Calculated properties

1. Cu2GaBS4 (space group I-4), (100) surface, 12.7 Å film: GGA-PBE (remark: doubtful: it includes the strain energy of another functional's geometry) γ_surf 0.96 J/m²
2. orthorhombic Cu2GeSe3 (space group Imm2): PET-MAD-S 1.6 (machine-learned potential) formation energy from the elements -0.29 eV atom⁻¹; vs measured: formation enthalpy -0.3004 eV/atom (298 K, EMF)
3. ordered CdTe0.5Se0.5 (space group P-4m2): GGA-PBE calculated VBM–CBM gap 0.48 eV
4. YAlO3 (space group R-3c), (11-20) face, t_film = 7.9 Å: DFT-LDA (remark: doubtful: it includes the strain energy of another functional's geometry) γ_surf 1.74 J/m²
5. CdI2-type MgI2, free-standing 2D crystal, 3-layer: PBE+D3 electron affinity (EA) 2.76 eV
6. PdNiGe2 (space group P21/m): PET-OMat-S (machine-learned potential) (remark: without LO-TO splitting) top zone-centre optical mode 246 1/cm
7. WC-type MoN (space group P-6m2), (11-20) face, t_film = 12.8 Å: DFT-LDA N(E) within ~0.2 eV of EF 0.586 states/eV per atom
8. ZrSiO4 (space group C2): GGA-PBEsol cell volume per atom 16.3 Å3/atom; vs measured: ZrSiO4 (I41/amd): volume 10.94 Å³/atom (diffraction)
9. TiCu6Ga (space group P4/mmm), Hg on the Ga site, 1-in-4 replacement: GGA-PBE substitution energy 0.90 eV
10. SnHfGe2O8 (space group P2): r2SCAN+rVV10 (remark: doubtful: it includes the strain energy of another functional's geometry) enthalpy of mixing ΔH_mix from the P2 end members SnGe3O8 and SnHf3O8 41.81 meV/atom
11. Hf2CoNi3Si4 (space group C222): r2SCAN+rVV10 net magnetic moment μ 0.14 Bohr magnetons per atom
12. Li4Cd2SiGeO8 (space group Pm), neutral Li vacancy (site 1 of 2), 32-atom cell: r2SCAN+D3(BJ)-ATM calculated maximum gap around the Fermi energy 3.186 eV, calculated E_LUMO − E_HOMO 0.000 eV
13. hexagonal La2O3 (space group P-3m1), neutral O-site vacancy (6-fold site), supercell of 30 atoms: GGA-PBE calculated maximum gap around the Fermi energy 2.991 eV, calculated E_LUMO − E_HOMO 0.481 eV; vs measured: undoped La2O3 (P-3m1): band gap 6.0 eV (approximate)
14. TaMo3S5Se3 (space group Pm): r2SCAN+rVV10 (remark: doubtful: it includes the strain energy of another functional's geometry) formation energy from the elements -0.97 eV atom⁻¹
15. Pt2Si (space group I4/mmm): GGA-PBEsol N(E) within ~0.4 eV of EF 0.270 states/eV per atom
16. Ge4Si (space group C2/m), (100) surface, 5.8 Å film, hydrogen-capped: HSE06@PBE calculated direct gap Eg,dir 2.460 eV; vs measured: Si0.2Ge0.8 (hexagonal (lonsdaleite, 2H) random alloy, P63/mmc): band gap 0.57 eV (nanostructure, 4 K, photoluminescence)
17. ordered InSe0.5S0.5 (space group R3m): rVV10 formation energy from the elements -0.54 eV atom⁻¹
18. L11 CoPt, (11-20) face, t_film = 8.0 Å: DFT-LDA N(E) within ~0.2 eV of EF 1.358 states/eV per atom, spin polarization near the Fermi level -62.89 %, largest single-site spin moment (m_max) 1.995 μ_B
19. BiSbSeTe2, Zn on the Sb site in a sheet, Zn doping level: 25%: HSE (remark: doubtful) total magnetic moment per cell 0.499 μ_B, largest single-site spin moment (m_max) 0.037 μ_B
20. SnSiO4 (space group Cmmm): GGA-PBEsol calculated VBM–CBM gap 1.79 eV
21. Sr2TiSnO6 (space group Fm-3m): PET-MAD-S 1.6 (machine-learned potential) cell volume per atom 12.7 Å3/atom
22. alpha-NaCoO2, Cl on the O site, Cl doping level: 25%: LDA+U (remark: doubtful: the moment doesn't fit the electron count, so bands are partly filled on this k-mesh) total magnetic moment per cell 6.8 μ_B, largest single-site spin moment (m_max) 3.067 μ_B
23. Al4BAs5 (space group Cm), neutral As-site vacancy (site 3 of 5), supercell of 30 atoms: HSE (remark: doubtful) total magnetic moment per cell 0.500 μ_B, largest single-site spin moment (m_max) 0.031 μ_B
24. ZnSiN2 (space group R-3m), (11-20) face, t_film = 4.2 Å: GGA-PBEsol average nearest-neighbour interatomic distance 1.924 Å, separation of the film's two opposite outermost atomic planes 2.996 Å, minimum nearest-neighbour distance 1.835 Å
25. LiInTe2 (space group P3m1): PBE+D3(BJ) (remark: doubtful: it includes the strain energy of another functional's geometry) formation energy from the elements -0.51 eV atom⁻¹
26. CaZnMn4Se8 (space group F-43m): PW91 (remark: not the ground state; doubtful: it includes the strain energy of another functional's geometry) enthalpy of mixing ΔH_mix from the Fd-3m end members ZnMn2Se4 and CaMn2Se4 18.20 meV/atom
27. lonsdaleite (C) (space group P63/mmc), (10-11) surface, 12.5 Å film, hydrogen-capped: r²SCAN IP 3.08 eV
28. Cu2SnBi (space group P-6m2), (11-20) face, t_film = 6.4 Å: PBE+D3 (remark: doubtful: it includes the strain energy of another functional's geometry) γ_surf 1.00 J/m²
29. willemite-II Si3N4 (space group I-43d), O substituting for N, 1 in 16: GGA-PBEsol substitution energy 0.78 eV
30. orthorhombic GeS, free-standing 2D crystal, 4-layer: HSE calculated VBM–CBM gap 1.94 eV; vs measured: GeS (Pnma): band gap 1.6 eV (nanostructure, 60 layers, absorption edge)
31. perovskite KMgF3 (space group Pm-3m), Cu substituting for Mg, 1 in 8: r²SCAN lattice parameter a 3.987 Å, average distance from the dopant site to its 6 nearest neighbors 2.013 Å, per-atom volume change ΔV/V0 0.456 %
32. α-HfNBr, free-standing 2D crystal, 2-layer: optB88-vdW electron affinity (EA) 4.10 eV